formula & symmetry & functional & remark & formation energy from the elements [eV/atom] & measured \\
\hline
Mg2Zn3S3Se2 & R3m & DFT-r2SCAN & - & -1.14 & - \\
Mo$_{4}$W$_{2}$TaHf & P4/mmm & rSCAN & doubtful: it includes the strain energy of another functional's geometry & -0.09 & - \\
Nb$_{2}$TaN$_{3}$ & P6$_{3}$mc & DFT-r2SCAN & - & -0.90 & - \\
Cd4Zn2Se2TeS3 & P1 & DFT-PBEsol & - & -0.60 & - \\
Ag4HfTe3S & Cm & DFT-r2SCAN & - & -0.43 & - \\
Zn$_{2}$SrGe$_{2}$ & C2/m & rVV10 & doubtful: it includes the strain energy of another functional's geometry & -0.34 & - \\
MoPt2-type Pt$_{2}$V & Immm & DFT-r2SCAN & - & -0.60 & formation enthalpy -111.6 kJ/mol (direct synthesis calorimetry at 1473 K) \\
CaSnF$_{4}$ & P4/mmm & DFT-PBEsol & - & -3.07 & - \\
AgTlSnCl6 & P312 & LAK & doubtful: it includes the strain energy of another functional's geometry & -1.20 & - \\
CaGeN & P4/nmm & MACE-MPA-0 (machine-learned potential) & - & -0.70 & - \\
Cr3Si-type trimolybdenum silicide & - & SevenNet-0 (machine-learned potential) & - & -0.44 & formation enthalpy -125.2 kJ/mol (298 K, combustion calorimetry) \\
AuKCsP & Ama2 & MACE-MPA-0 (machine-learned potential) & doubtful: it relaxed to a cell whose proportions differ from the given one's by over 8% & -0.46 & - \\